crystal & symmetry & case & experimental value & functional & remark & result \\
\hline
HfSn2S5Se & Cm, No. 8 & isolated sheet, 2L & - & HSE06@PBE & - & calculated band-gap energy 1.46 eV \\
WSeS & C2/m, No. 12 & isolated sheet, layer count 1 & WSeS (P3m1): optical gap 1.84 eV (film, 1 layer, photoluminescence band centre) & DFT-LDA & - & calculated band-gap energy 1.79 eV \\
GeSi3(010) slab & P2_1/m, No. 11 & 7.8-Å-thick slab passivated with hydrogen & - & HSE & - & electron affinity 2.91 eV \\
LaMnSi2(001) slab & Cmcm, No. 63 & 6.0 Å thick film & - & GGA-PBEsol & - & average distance from each atom to its closest neighbor 2.523 angstrom; film thickness (nucleus to nucleus) 4.212 angstrom; minimum interatomic distance 2.302 angstrom \\
PtNiSi(100) slab & I-4m2, No. 119 & 7.8 Å thick film & bulk PtNiSi (P-62m): band gap 0 eV (metallic, no gap) & r²SCAN & - & calculated band-gap energy 0.00 eV \\
Ta(001) slab & Im-3m, No. 229 & 11.5 Å thick film & Ta (Im-3m): mean surface energy 2.5 J/m² (solid-vapor, at the melting point) & rVV10 & doubtful: it includes the strain energy of another functional's geometry & surface formation energy 2.77 J/m2 \\
AgO4I & I-42m, No. 121 & tellurium on the iodine site, ε_biaxial = -1%, strain plane (001) in the ordered-cell basis, Te doping level 12.5% & - & GGA-PBE & - & lattice parameter along the a axis 5.168 angstrom; length of lattice vector c 7.793 angstrom; average of the 4 shortest interatomic distances from the doping site 1.859 angstrom; relative change in mean atomic volume 1.345 % \\
Sr4Hf2ZrTiO12 & P4/m, No. 83 & - & - & GGA-PBEsol & doubtful & harmonic mean of the directional hole effective masses 2.018 m_0 \\